We ran GFN1-xTB (tight binding) on tetragonal Ge9Si (space group #119) (+2.4% isotropic strain within the (001) plane) and found that its energy relative to the unstrained structure is 8.751 meV per atom and its direction-averaged in-plane stress σip (positive for tension) is 2.341 GPa.

We ran HSE06@PBE on a 2D form of Br6GeZn and found that its computed VBM–CBM gap is 2.6 eV.

When tetragonal NiRu (space group #123) is calculated with LDA, the atomic volume is 12 A^3/atom.

We ran LAK on a 2D form of Bi2GeSTe3 (+4.5% in-plane uniaxial strain perpendicular to the shortest lattice vector) (remark: doubtful) and found that its ionization energy is 5.4 eV.

When Hf2ZrTaSe8 (space group P2/m) (+1% uniaxial strain along [010], other dimensions held) is calculated with LDA (remark: doubtful), the mean density of states in a window of roughly ±0.4 eV centred on EF is 0.280 states/eV per atom.

When Ga7N2P5 (space group R3m) (+1% biaxial strain in the (0001) plane) is calculated with GFN1-xTB (tight binding), the atomic volume is 20 A^3/atom.

When trigonal Mg3SSeTe (space group #156) (at 0.5 GPa) is calculated with WC, the computed VBM–CBM gap is 1.4 eV.

We ran PBEsol on thortveitite-type As2Mg2O7 (under uniaxial strain of -1.6% in the [100] direction) and found that its lattice constant a is 6.370 Å, its lattice parameter b is 8.665 Å, its unit-cell edge length c is 4.815 Å, its mass per unit volume is 3.966 g/cc, its mean NN distance is 1.766 Å and its minimum distance from Mg to its nearest neighbors is 2.041 Å. In experiments on As2Mg2O7 (C2/m), a = 6.567, b = 8.524, c = 4.739 Å (X-ray diffraction, on the paper's own axes). In experiments on unstrained As2Mg2O7 (thortveitite type, C2/m), the density is 4.004 g/cm³ (X-ray density).

We ran PBEsol on anatase-type O2Zr (under uniaxial strain of +3% in the [001] direction) and found that its energy relative to the unstrained structure is 4.720 meV per atom and its tension-positive uniaxial stress is 3.703 GPa.

We ran PET-OMAD-S+D3(BJ) (machine-learned potential) on hexagonal MoS2Se2W (space group #187) (+0.5% isotropic strain within the (0001) plane) (remark: without LO-TO splitting) and found that its highest phonon wavenumber at q = 0 (without LO–TO splitting) is 449 cm^-1.

We ran PBEsol on ScTiC2 (space group R-3m) (+1% uniaxial strain along [0001]) and found that its atomic volume is 11 A^3/atom.

When hexagonal As5BaMn9 (space group #194) is calculated with PBE, the atomic volume is 16 A^3/atom.

We ran SevenNet-l3i5 (machine-learned potential) on monoclinic As4In5N (space group #8) and found that its formation energy per atom is -0.1 eV/atom.

We ran LDA on tetragonal BiKZn (space group #129) and found that its atomic volume is 28 A^3/atom.

When hexagonal MoP (space group #194) is calculated with LDA, the mean density of states in a window of roughly ±0.2 eV centred on EF is 0.828 states/eV per atom and the mean magnitude of the group velocity on the Fermi surface is 4.840 10⁵ m/s.

When cubic AgAu7 (space group #225) is calculated with PET-OMat-S (machine-learned potential), the arithmetic mean of the Voigt and Reuss shear moduli is 10.30 GPa, the E_VRH is 30.09 GPa, the C11 is 134.2 GPa, the C12 is 123.6 GPa, the C44 is 15.97 GPa and the νH is 0.461.

We ran HSE06@PBE on a 2D form of Ge2S3Se5Sn2 (under an in-plane biaxial strain of -2.4%) and found that its computed min. direct gap is 0.837 eV.

We ran PBE on monoclinic Au3Cr2Pb10Tl (space group #5) and found that its largest local spin magnetic moment μ_spin is 3.610 Bohr magnetons.

When monoclinic GeHf5N8 (space group #6) is calculated with PBEsol (remark: doubtful), the directionally averaged hole effective mass (harmonic mean) is 1.700 mₑ.

We ran PBEsol on rhombohedral Al4N5Y (space group #166) and found that its atomic volume is 9 A^3/atom.

When beta-Co is calculated with PBEsol, the total magnetic moment per atom is 1.6 μB/atom. Experimentally, Co (Fm-3m) has a saturation moment per atom of 1.7 μB (fcc, bulk phase value).

When Hf2TiNb2N5 (space group Immm) is calculated with PBEsol, the atomic volume is 11 A^3/atom.

When rhombohedral BiK2O6Sb (space group #146) (-4.5% isotropic strain within the (10-10) plane) is calculated with PBE, the unit-cell edge length c is 17.73 Å, the mass per unit volume is 5.226 g/cc, the mean NN distance is 2.144 Å, the minimum distance from Bi to its nearest neighbors is 2.113 Å, the largest Bi–ligand distance in the first coordination shell is 2.178 Å and the strain perpendicular to the (10-10) plane is 3.310 %.

We ran PBE+D3(BJ) on rhombohedral Sb8Te9 (space group #166) and found that its atomic volume is 31 A^3/atom. When it is measured, the volume is 31.85 Å³/atom (293 K, diffraction).

When orthorhombic Br4Cd2F2Zn (space group #71) is calculated with PBEsol, the energy relative to the I4/mmm ordering is -29.59 meV per atom.

When rhombohedral GeTi2 (space group #166) is calculated with PBE, the atomic volume is 18 A^3/atom.

When cubic C2InMgMn6 (space group #225) (non-spin-polarized) is calculated with LDA, the mean density of states in a window of roughly ±0.2 eV centred on EF is 1.927 states/eV per atom.

We ran PBEsol on hexagonal Fe3Sn (non-spin-polarized) (remark: doubtful: it includes the strain energy of another functional's geometry) and found that its energy relative to the ferromagnetically initialized state is 367.9 meV per Fe atom.

When BaMgS2 (space group R-3m) (on the lattice of SrMgS2) is calculated with PBE (remark: without LO-TO splitting), the highest phonon wavenumber at q = 0 (without LO–TO splitting) is 291 cm^-1.

When Al2PSb (space group R3m) (at 8 GPa) is calculated with r2SCAN, the atomic volume is 22 A^3/atom.

We ran PBE on monoclinic O8Ti3W (space group #12) (+0.75% isotropic strain within the (010) plane) and found that its mean density of states in a window of roughly ±0.4 eV centred on EF is 0.474 states/eV per atom, its spin polarisation in the vicinity of the Fermi level is 24.58 %, its largest local spin magnetic moment μ_spin is 0.385 Bohr magnetons, its energy relative to the unstrained structure is 1.208 meV per atom and its direction-averaged in-plane stress σip (positive for tension) is 2.651 GPa.

When rhombohedral AlInP2 (space group #160) (under uniaxial strain of +1.2% in the [11-20] direction) is calculated with HSE03, the computed min. direct gap is 2.024 eV. In the lab, Al0.5In0.5P (alloy, F-43m) shows a smallest direct gap of 2.61 eV (film, 6e+17 carriers per cm³, p-type cladding layer in laser structure, photoreflectance).